DFT results

Within HSE06, Ti2Al [Cmcm] is found to have a density of states within about 0.2 eV of the Fermi level of 0.508 states/eV per atom.
Within r2SCAN, PtAu2InBi [P3m1] is found to have a density of states within about 0.2 eV of the Fermi level of 0.387 states/eV per atom.
Mn2FeGa [F-43m] was studied in r2SCAN, where its density of states within about 0.2 eV of the Fermi level equals 0.646 states/eV per atom, its mean Fermi velocity equals 2.330 10⁵ m/s, its spin polarisation near the Fermi level equals 36.29 % and its largest spin moment on one atom equals 3.204 μB.
Within PBEsol, YCo [Cmcm] is found to have a density of states within about 0.2 eV of the Fermi level of 0.968 states/eV per atom and a mean Fermi velocity of 1.727 10⁵ m/s.
Within r2SCAN, AgCu2PbSe4 [I-42m] is found to have a density of states within about 0.2 eV of the Fermi level of 0.527 states/eV per atom.
In3Te4 [R-3m] (+1.6% uniaxial deformation along [1-100]) was studied in r²SCAN+D3(BJ), where its density of states within about 0.2 eV of the Fermi level equals 0.195 states/eV per atom, its energy relative to the unstrained cell equals 1.477 meV/atom and its uniaxial stress, positive in tension equals 0.945 GPa.
Within r²SCAN+rVV10, Au2CuGe4 [R-3m] is found to have a density of states within about 0.2 eV of the Fermi level of 0.377 states/eV per atom.
USbBi [P4/nmm] (under biaxial strain of +3.6% in the (100) plane) was studied in HLE17, where its density of states within about 0.2 eV of the Fermi level equals 1.102 states/eV per atom, its spin polarisation near the Fermi level equals 14.78 % and its largest spin moment on one atom equals 2.996 μB.
Within PBEsol+SOC, LaOs2Ge2 [I4/mmm] (on the lattice of PuOs2Ge2) is found to have a density of states within about 0.2 eV of the Fermi level of 0.563 states/eV per atom.
Within LDA, SrAu2Sn2 [P4/nmm] (remark: doubtful) is found to have a density of states within about 0.2 eV of the Fermi level of 0.402 states/eV per atom.
Within HSE06+D3(BJ), HfTaSe4 [P-3m1] is found to have a density of states within about 0.2 eV of the Fermi level of 0.311 states/eV per atom.
NdHgPO [R-3m] was studied in PBEsol, where its density of states within about 0.2 eV of the Fermi level equals 1.177 states/eV per atom, its spin polarisation near the Fermi level equals 97.84 % and its largest spin moment on one atom equals 2.876 μB.
Within r2SCAN, Au3Cu [Pmmn] is found to have a density of states within about 0.2 eV of the Fermi level of 0.289 states/eV per atom.
Within rev-vdW-DF2, MgSi2 [P42/mnm] is found to have a density of states within about 0.2 eV of the Fermi level of 0.439 states/eV per atom.
HfPo [P63/mmc] was studied in HISS+SOC, where its density of states within about 0.2 eV of the Fermi level equals 0.216 states/eV per atom.
Within N12, LaYNi2Ge4 [Amm2] ((001) biaxial strain, ε_∥ = +1.5%, ε_⊥ = 0) is found to have a density of states within about 0.2 eV of the Fermi level of 0.483 states/eV per atom.
Within r2SCAN, NbNi7 [Fm-3m] (constrained to the NbRh7 lattice) is found to have a density of states within about 0.2 eV of the Fermi level of 1.101 states/eV per atom, a spin polarisation near the Fermi level of -81.12 % and a largest spin moment on one atom of 1.028 μB.
When Mn3Ga (I4/mmm) is measured, the ordered moment is 3 μB (powder, for Mn, neutron diffraction). Within PBEsol, tetragonal Mn3Ga (remark: not the ground state) is found to have a density of states within about 0.2 eV of the Fermi level of 1.080 states/eV per atom, a mean Fermi velocity of 2.005 10⁵ m/s, a spin polarisation near the Fermi level of 37.91 %, a shear modulus (Hill average) of 72.23 GPa, a Young's modulus (Hill average) of 193.1 GPa and a largest spin moment on one atom of 1.949 μB.
Within SCAN, MoW2C [Cmcm] is found to have a density of states within about 0.2 eV of the Fermi level of 0.517 states/eV per atom.
LiMgAl4 [F-43m] was studied in LDA (remark: doubtful), where its density of states within about 0.2 eV of the Fermi level equals 0.563 states/eV per atom.
Within r2SCAN, Y3RuZn3Ge2 [P-62m] is found to have a density of states within about 0.2 eV of the Fermi level of 0.449 states/eV per atom.
GaSb2Se [R3m] was studied in rev-vdW-DF2, where its density of states within about 0.2 eV of the Fermi level equals 0.439 states/eV per atom and its mean Fermi velocity equals 6.150 10⁵ m/s.
Rh7Au2 [P-31m] was studied in PBEsol, where its density of states within about 0.2 eV of the Fermi level equals 1.693 states/eV per atom.
Within HSE06, Y4ScP5 [I4/m] is found to have a density of states within about 0.2 eV of the Fermi level of 0.053 states/eV per atom.